First-principles data

Compound	Symmetry	lab value	Theory	E_form [eV per atom]
Y2O2Se	No. 164	-	r2SCAN meta-GGA	-3.42
Ag3RhCl6	P-31c	-	r2SCAN meta-GGA	-0.73
PrNiGe	P4/nmm	-	DFT (PBEsol)	-0.71
MnP-type FeP	Pnma	formation enthalpy = -30 kcal/mol (298 K)	r2SCAN meta-GGA	-0.45
LaBiO3	P4/nmm	-	r2SCAN+D4	-2.53
SrZnF4	Cmc21	-	r2SCAN meta-GGA	-3.40
MnP-type RhSb	-	-	DFT (PBEsol)	-0.50
ThHfSb	No. 139	-	r2SCAN meta-GGA	-0.68
WBe12	No. 139	-	r2SCAN meta-GGA	-0.10
Rb3WO4F	No. 140	-	DFT (PBEsol)	-2.30
alpha-GeTe	-	formation enthalpy = -49.5 kJ/mol (powder, 298 K)	r2SCAN meta-GGA	-0.03
adamite (Zn2(AsO4)(OH))	-	formation enthalpy = -1402 kJ/mol (powder, 298.15 K, acid-solution calorimetry in 5 N HCl)	r2SCAN+rVV10	-1.52